{"compound": "YCr2Si2C", "space_group": "P4/mmm", "method": "r2SCAN", "AFM–PM transition temperature T_N [K]": 357, "magnetic transition temperature from mean-field theory (MFT) [K]": 451, "Θ_CW [K]": 293, "spin wave (SW) bandwidth W_SW [meV]": 280, "max. magnon speed [km/s]": 34, "minimum magnon velocity v_min [km/s]": 23}
{"compound": "Bi2IrO6", "space_group": "Pc", "system": "193Ir Mössbauer parameters", "method": "r2SCAN", "quadrupolar splitting for Ir [mm/s]": -4.78, "principal component of the electric field gradient at the iridium site [×10²¹ V/m²]": -30.8, "(V_xx − V_yy)/V_zz at the Ir site": 0.21}
{"compound": "majindeite (Mg2Mo3O8)", "system": "molybdenum antisite on the magnesium site, Wyckoff position 2b at (1/3, 2/3, 0.44), growth conditions that minimize the defect formation energy", "method": "r²SCAN with HSE06 band edges", "remark": "further charges may be stable", "formation energy for E_F in the middle of the band gap [eV]": -0.12}
{"compound": "CsHg2MnBr8", "space_group": "P-1", "method": "r²SCAN+U+rVV10", "size of the Hg NMR quadrupolar coupling C_Q [MHz]": 253, "maximum mercury nuclear quadrupole resonance (NQR) frequency [MHz]": 133, "principal component of the electric field gradient at the manganese site [×10²¹ V/m²]": 0.56, "(V_xx − V_yy)/V_zz at the Mn site": 0.89, "size of the Mn NMR quadrupolar coupling C_Q [MHz]": 4.48}
{"compound": "AcSF", "space_group": "P4/nmm", "system": "Ac vacancy", "method": "r²SCAN with HSE06 band edges", "remark": "further charges may be stable", "(+3/+1) level relative to the valence band maximum [eV]": 0.46, "(+3/+1) level's depth below the conduction band minimum [eV]": 2.46}
{"compound": "Pd2OF2", "space_group": "I41/amd", "system": "free holes", "method": "HSE06 + SOC", "remark": "The holes are so heavy that they may hop rather than move in bands, which the calculation assumes", "Seebeck coefficient at 900 K and a carrier concentration of 1e+18 cm⁻³ [μV/K]": 886, "Seebeck coefficient at 900 K and a carrier concentration of 1e+19 cm⁻³ [μV/K]": 687, "Seebeck coefficient at 900 K and a carrier concentration of 1e+20 cm⁻³ [μV/K]": 489, "Seebeck coefficient at 900 K and a carrier concentration of 1e+21 cm⁻³ [μV/K]": 290}
{"compound": "Sr3Cr2O7", "space_group": "Cmce", "method": "r²SCAN+U", "principal component of the electric field gradient at the chromium site [×10²¹ V/m²]": -6.35, "(V_xx − V_yy)/V_zz at the Cr site": 0.18, "size of the Cr NMR quadrupolar coupling C_Q [MHz]": 23.0, "maximum chromium nuclear quadrupole resonance (NQR) frequency [MHz]": 11.6}
{"compound": "monoclinic perovskite BiMnO3", "space_group": "C2/c", "method": "r²SCAN0", "calculated smallest valence-to-conduction band separation at the same k-point [eV]": 3.13, "expt.": "band gap = 0.9 eV (monoclinic distorted perovskite, powder, soft X-ray emission and absorption)"}
{"compound": "KY3F10", "space_group": "Fm-3m", "system": "O on F's site, site 32f at 0.39 0.39 0.39, in the growth that favours it most", "method": "r²SCAN with HSE06 band edges", "formation energy at the VBM for charge state +1 [eV]": 0.43}
{"compound": "IrPdBi6", "space_group": "R-3", "method": "r²SCAN+rVV10", "principal component of the electric field gradient at the iridium site [×10²¹ V/m²]": -4.79, "(V_xx − V_yy)/V_zz at the Ir site": 0.00, "size of the Ir NMR quadrupolar coupling C_Q [MHz]": 94.6, "maximum iridium nuclear quadrupole resonance (NQR) frequency [MHz]": 47.3}
{"compound": "Se2S", "space_group": "P1", "system": "temp. 300 K", "method": "r²SCAN+rVV10", "ω at 50% κ_ph accumulation (100 nm grains) [cm-1]": 32, "ω at 90% κ_ph accumulation (100 nm grains) [cm-1]": 123}
{"compound": "Ca7NiIr2O12", "space_group": "R32", "method": "r²SCAN+U", "unsigned on-site spin magnetic moment (Ir, w/ SOC) [Bohr magnetons]": 0.12, "net spin magnetisation including spin-orbit coupling [μB per formula unit]": 1.59}
{"compound": "β-HBO2", "system": "conduction-band electrons", "method": "r²SCAN + SOC", "largest ratio of power factor to scattering time at room temperature with a thermopower of at least 100 μV/K in magnitude [×10¹⁰ W/(m K² s)]": 3.2}
{"compound": "BaIrAl", "space_group": "Pnma", "system": "193Ir Mössbauer parameters", "method": "r2SCAN", "quadrupolar splitting for Ir [mm/s]": -1.68, "principal component of the electric field gradient at the iridium site [×10²¹ V/m²]": -9.68, "(V_xx − V_yy)/V_zz at the Ir site": 0.89}
{"compound": "ordered Mg0.2Cd0.8Se", "space_group": "R3m", "method": "r²SCAN + SOC", "Seebeck coefficient along a at zero doping and T = 600 K [μV/K]": -734, "intrinsic Seebeck coefficient along the c axis at 600 K [μV/K]": -1022}
{"compound": "YFeCoSi2", "space_group": "I-4m2", "method": "r2SCAN", "Curie temperature T_C [K]": 121, "magnetic transition temperature from mean-field theory (MFT) [K]": 294, "Θ_CW [K]": -608}